Computed values

compound & symmetry & case & method & remark & result & lab value \\
\hline
Ir-Al compound Ir$_{3}$Al & P-3m1, #164 & - & SevenNet-0 (machine-learned potential) & - & formation energy -0.30 eV per atom & - \\
Pd-Co-Ni compound Pd$_{5}$Co$_{3}$Ni$_{2}$ & Cmmm, #65 & - & PBE & - & ρ$_{calc}$ 10.31 g/cc; mean nearest-neighbour distance 2.640 Å; length of lattice vector a 3.796 Å; unit-cell parameter b 19.02 Å; lattice constant c 3.687 Å; mean distance between the palladium site and the 12 closest atoms 2.660 Å & - \\
Co-Al compound Co$_{3}$Al & Pmmn, #59 & - & EAM (force field) & - & volume 12.3 Å^3/atom & - \\
R8 Ge & - & +3% biaxial strain in the (0001) plane & GFN1-xTB (tight binding) & - & calculated band-gap energy 0.00 eV & - \\
Au-Al-Sn compound Au$_{2}$AlSn & P-6m2, #187 & -1.5% uniaxial strain along [0001] & PBEsol & without LO-TO splitting & highest Γ-point phonon frequency 203 cm⁻¹ & - \\
Nb-W compound NbW & Pm-3m, #221 & - & PBEsol & - & ρ$_{calc}$ 13.96 g/cc; mean nearest-neighbour distance 2.776 Å; length of lattice vector a 3.205 Å; shortest distance between tungsten and a neighbouring atom 2.776 Å & - \\
TiCu & R-3m & - & SevenNet-l3i5 (machine-learned potential) & - & volume 14.9 Å^3/atom & TiCu (P4/mmm): volume = 14.08 Å³/atom (diffraction) \\
LiSr$_{2}$InSb$_{2}$ (lithium strontium indium antimonide) & Pmn2$_{1}$, #31 & - & PET-MAD-S 1.6 (machine-learned potential) & - & min. optical phonon freq. at Γ (imag. as negative) 32.94 cm⁻¹ & - \\
In3Al3PAs5 & P3m1 & - & LDA & - & formation energy -0.34 eV per atom & - \\
Pb$_{2}$SnHf$_{3}$O$_{9}$ (lead tin hafnium oxide) & P4/mmm, #123 & - & SevenNet-l3i5 (machine-learned potential) & - & volume 14.3 Å^3/atom & - \\
ZnIn2SiO6 & P-6m2 & - & MACE-MPA-0 (machine-learned potential) & doubtful: it includes the strain energy of another functional's geometry & formation energy -1.81 eV per atom & - \\
As$_{2}$Sb$_{2}$S$_{3}$Te$_{3}$ & C2/m, #12 & - & PBE+D3(BJ) & - & calculated min. direct gap 0.181 eV & - \\